1. Co₆PtGe₄ (P3m1), (0001)-plane biaxial strain: +1.5%: r²SCAN (remark: doubtful) volume 13.4 Å³ per atom
2. full-Heusler MnNi₂Sb: GGA-PBEsol net spin moment 0.98 μB per atom; vs lab value: saturation moment per atom = 0.805 μB (low-temperature magnetization)
3. OsAsSe (P21/c): GGA-PBEsol electron effective mass m* 1.44 m0
4. URh₂Si₂ (P4/nmm): GGA-PBEsol C12 143.7 GPa, C13 157.5 GPa, C33 279.5 GPa, C44 64.25 GPa, polycrystalline Poisson's ratio ν (Hill average) 0.354, speed of sound (longitudinal, polycrystalline) 5.116 km/s
5. MnZnB (Cmmm): r2SCAN+rVV10 calculated band-gap energy 0.00 eV
6. Ir₂Si (P6̄2m): GGA-PBEsol DOS within ~0.2 eV of E_F 0.866 states/eV per atom
7. Be4ZnTe5 (I-4m2): PET-OMat-S+D3(BJ) (machine-learned potential) lowest optical phonon frequency at Γ (imaginary shown as negative) 51.39 1/cm
8. ordered Ba₀.₅Ca₀.₅ZrO₃ (P4/mmm): GGA-PBEsol enthalpy of formation -3.32 eV/atom
9. LuCu₆Se₈ (Fm3̄m): HSE volume 26.4 Å³ per atom
10. Hf₂ZrScNb₄ (Cmm2), Cmm2 ordering, 67% unlike pairs: HSE DOS within ~0.4 eV of E_F 1.069 states/eV per atom
11. MgYPd (P6̄2m): GGA-PBEsol volume 21.0 Å³ per atom
12. Ti₃C₂Si (P6₃/mmc), at 1.5 gigapascals: r²SCAN DOS within ~0.4 eV of E_F 0.299 states/eV per atom
13. La2AgAuO4 (P-1), +2% uniaxial strain along [010]: SCAN electron effective mass m* 0.62 m0
14. IrCu₂Ni (I4/mmm), (100)-plane biaxial strain: -0.8%: GGA-PBEsol DOS within ~0.2 eV of E_F 1.546 states/eV per atom, Fermi-surface average of v_F 1.838 10⁵ m/s, spin polarization P close to the Fermi level -33.40 %, maximum site-projected spin moment 0.372 Bohr magnetons, E_strain 0.746 meV per atom, mean in-plane normal stress in the tension-positive convention -1.245 GPa
15. Pt4Ag3 (R3): r²SCAN volume 16.0 Å³ per atom
16. PtCo₃Al₄ (P4/mmm), uniaxial strain ε = -0.75% along [110]: DFT-LDA DOS within ~0.2 eV of E_F 0.310 states/eV per atom, E_strain 0.428 meV per atom, σ_uniaxial (tensile > 0) -1.990 GPa